First-principles data

Within HSE06@PBE, Ba2O3 [I41md] is found to have a theoretical energy band gap of 4.8 eV.
Within r²SCAN, Ag2Cu2SeTe [P4mm] is found to have a density of 8.036 g/cm³, an average nearest-neighbor distance ⟨d_NN⟩ of 2.684 Å, a unit-cell parameter a of 4.262 Å, a unit-cell parameter c of 6.250 Å and a mean distance between the silver site and the 9 closest atoms of 2.903 Å.
CdZn2O3 [Cm, No. 8] was studied in PBE, where its theoretical energy band gap equals 0.3 eV.
Within PBE+U, Er4Gd2Zn2Si7 [C2/m] (remark: 4f levels left out) is found to have a theoretical E_g sampled on the k-grid (possibly larger than the full-zone gap, set to 0 when less than 0.1 eV) of 0.00 eV.
RuAl2 [I4/mmm, No. 139] (at a pressure of 20 GPa) was studied in PBE, where its theoretical energy band gap equals 0.0 eV. As measured, RuAl2 (Fddd) at ambient pressure has a band gap of 0.3 eV (polycrystal, 95% dense, Arrhenius fit of resistivity above 500 K).
Li2Sb2O3Te3 [R3, No. 146] (-3% [0001] uniaxial strain) was studied in PET-OMat-S (machine-learned potential), where its ΔE vs. the undeformed cell equals 3.479 meV per atom and its uniaxial stress (tension positive) equals -1.449 GPa.
Within PBE+D3(BJ), ZnHgI4 [P-4m2, No. 115] (biaxial ε_∥ = -2.4%, (001) plane) is found to have a unit-cell parameter a of 4.156 Å, a unit-cell parameter c of 12.86 Å, a density of 5.785 g/cm³, an average nearest-neighbor distance ⟨d_NN⟩ of 2.727 Å, a min. Zn–1NN distance of 2.634 Å and a d_max from Zn to its first coordination shell of 2.634 Å.
NbP (niobium monophosphide) [Pnma, No. 62] (biaxial ε_∥ = +3.6%, (100) plane) was studied in PBEsol, where its density of states within about 0.2 eV of the Fermi energy equals 0.430 states/eV per atom, its ΔE vs. the undeformed cell equals 35.55 meV per atom and its average in-plane normal stress (+ tensile, − compressive) equals 9.984 GPa.
A nanosheet of Sb2Se3 (antimony(III) selenide) was studied in HSE06, where its theoretical energy band gap equals 1.0 eV.
MnP-type platinum monosilicide (biaxial ε_∥ = +1%, (001) plane) was studied in PBEsol, where its unit-cell parameter a equals 5.641 Å, its b lattice parameter equals 3.643 Å, its unit-cell parameter c equals 5.858 Å, its density equals 12.31 g/cm³, its average nearest-neighbor distance ⟨d_NN⟩ equals 2.424 Å and its min. Pt–1NN distance equals 2.424 Å. In experiments on PtSi (Pnma), a = 5.61, b = 3.6, c = 5.95 Å (powder, X-ray diffraction, on the paper's own axes). In experiments on unstrained PtSi (MnP type, Pnma), the density is 12.4 g/cm³.
Within SevenNet-0 (machine-learned potential), Ge2BiSb3Te8 [Cm, No. 8] (remark: doubtful: it includes the strain energy of another functional's geometry) is found to have a formation energy per atom of 0.0 eV atom⁻¹.
Within SevenNet-0 (machine-learned potential), Sr2CrReO6 [Fm-3m] (-3.6% biaxial strain in the (111) plane, other dimensions held) is found to have a ΔE vs. the undeformed cell of 37.19 meV per atom and an average in-plane normal stress (+ tensile, − compressive) of -14.69 GPa.
Within LAK, SnCO4 [Cc, No. 9] (+2% (001) biaxial strain, out-of-plane dimension fixed) is found to have a theoretical minimum direct band gap of 3.140 eV.
Within vdW-DF-cx, TiO2 (titania) [P42/nmc, No. 137] is found to have a formation energy per atom of -3.2 eV atom⁻¹. Experiment gives TiO2 (rutile, P42/mnm) a formation enthalpy of -218 kcal/mol, or -3.15 eV/atom.
K3TeF [Pm-3m, No. 221] (biaxial ε_∥ = +1.2%, (001) plane) was studied in PBE+D3 (remark: doubtful), where its theoretical minimum direct band gap equals 2.392 eV.
Within PBE, Ga2PAs [Pm] (Pm order with 56% unlike pairs) is found to have a formation energy per atom of -0.4 eV atom⁻¹.